{"formula": "SnGe7Se8", "sg": "Pm", "xc": "r²SCAN+rVV10", "unit-cell parameter a [Å]": 9.075, "lattice parameter b [Å]": 3.845, "lattice parameter c [Å]": 11.04}
{"formula": "NaSr2TlCl6", "sg": "R3", "case": "Ba substituting for Sr (site 2 of 2), 1 in 8", "xc": "DFT (r2SCAN)", "unit-cell parameter a [Å]": 7.516, "lattice parameter c [Å]": 19.65, "average distance from the impurity site to the 6 nearest atoms [Å]": 3.042, "per-atom volume change ΔV/V0 [%]": 1.297}
{"formula": "L12 Fe3Ga", "case": "Ti_{Ga} center, with 25% titanium", "xc": "DFT-PBEsol", "remark": "doubtful", "unit-cell parameter a [Å]": 3.604, "average distance from the impurity site to the 12 nearest atoms [Å]": 2.570, "per-atom volume change ΔV/V0 [%]": 0.481}
{"formula": "Mo2C", "sg": "Pnnm", "xc": "DFT (r2SCAN)", "unit-cell parameter a [Å]": 4.695, "lattice parameter b [Å]": 5.248, "lattice parameter c [Å]": 3.018, "volumetric mass density [g/cc]": 9.107, "average nearest-neighbour interatomic distance [Å]": 2.100, "closest atom–atom distance [Å]": 2.100, "measured": "Mo2C (phase not stated): density 9.18 g/cm³ (directly measured density)"}
{"formula": "Mg2Fe3P", "sg": "R-3m", "case": "In_{Mg} center, with 6.25% indium", "xc": "DFT-PBEsol", "remark": "not the ground state", "unit-cell parameter a [Å]": 4.902, "lattice parameter c [Å]": 11.06, "average distance from the impurity site to the 16 nearest atoms [Å]": 2.854, "per-atom volume change ΔV/V0 [%]": 0.416}
{"formula": "Ca4MgAg", "sg": "P4/mmm", "xc": "DFT (r2SCAN)", "unit-cell parameter a [Å]": 3.790, "lattice parameter c [Å]": 13.77}
{"formula": "HfVSnS6", "sg": "Cm", "xc": "r²SCAN+D3(BJ)", "unit-cell parameter a [Å]": 13.23, "lattice parameter b [Å]": 3.550, "lattice parameter c [Å]": 8.420, "volumetric mass density [g/cc]": 4.699, "average nearest-neighbour interatomic distance [Å]": 2.444, "β (conventional cell) [degrees]": 105.0}
{"formula": "BaPtN", "sg": "P4_2/mmc", "xc": "DFT (r2SCAN)", "unit-cell parameter a [Å]": 3.855, "lattice parameter c [Å]": 8.486}
{"formula": "BaAl2Te4", "sg": "P4/nbm", "xc": "DFT (r2SCAN)", "unit-cell parameter a [Å]": 8.652, "lattice parameter c [Å]": 6.741, "measured": "a = 8.516, c = 6.713 Å (diffraction)"}
{"formula": "WIr2Pd", "sg": "P-6m2", "case": "at a (0001) biaxial strain of +0.75%", "xc": "DFT-PBEsol", "unit-cell parameter a [Å]": 2.775, "lattice parameter c [Å]": 8.846}
{"formula": "Ti2Pd2GaSb", "sg": "I-42d", "xc": "DFT (r2SCAN)", "unit-cell parameter a [Å]": 6.071, "lattice parameter c [Å]": 12.10}
{"formula": "Ru2RhNi2Al5", "sg": "P4mm", "xc": "DFT (r2SCAN)", "unit-cell parameter a [Å]": 2.971, "lattice parameter c [Å]": 14.37, "volumetric mass density [g/cc]": 7.293, "average nearest-neighbour interatomic distance [Å]": 2.521, "closest atom–atom distance [Å]": 2.481}
{"formula": "chalcopyrite CuInTe2", "case": "Au_{In} center, 1 of 8 replaced", "xc": "DFT (r2SCAN)", "unit-cell parameter a [Å]": 6.197, "lattice parameter c [Å]": 12.46, "average distance from the impurity site to the 4 nearest atoms [Å]": 2.727, "per-atom volume change ΔV/V0 [%]": -1.400}
{"formula": "Lu4Hf3O12", "sg": "P-1", "case": "S_{O} center (site 6 of 6), 1 of 24 replaced", "xc": "hybrid DFT (HSE06)", "unit-cell parameter a [Å]": 6.271, "lattice parameter b [Å]": 6.265, "lattice parameter c [Å]": 6.630, "average distance from the impurity site to the 4 nearest atoms [Å]": 2.511, "per-atom volume change ΔV/V0 [%]": 2.699}
{"formula": "Rb2PuCl6", "sg": "P-3m1", "case": "Bi_{Pu} center, with 16.7% bismuth", "xc": "DFT-PBEsol", "unit-cell parameter a [Å]": 7.242, "lattice parameter c [Å]": 5.893, "average distance from the impurity site to the 6 nearest atoms [Å]": 2.697, "per-atom volume change ΔV/V0 [%]": 0.424}
{"formula": "Ti2MnPd9", "sg": "P4/mmm", "xc": "DFT-PBEsol", "unit-cell parameter a [Å]": 3.862, "lattice parameter c [Å]": 11.61}